DFT results

* Sn$_5$S$_7$Se$_3$ (space group P3m1): PBE+D3(BJ) computed band-gap energy 0.44 eV [observed: Sn5S7Se3 (alloy, P-3m1): band gap 1.8 eV (indirect absorption edge at 5-300 K)]
* corundum-type In2O3 (space group R-3c), -0.8% biaxial strain in the (0001) plane: HSE06@PBE computed band-gap energy 2.70 eV [observed: unstrained In2O3 (corundum type, R-3c): band gap 3.0 eV (approximate)]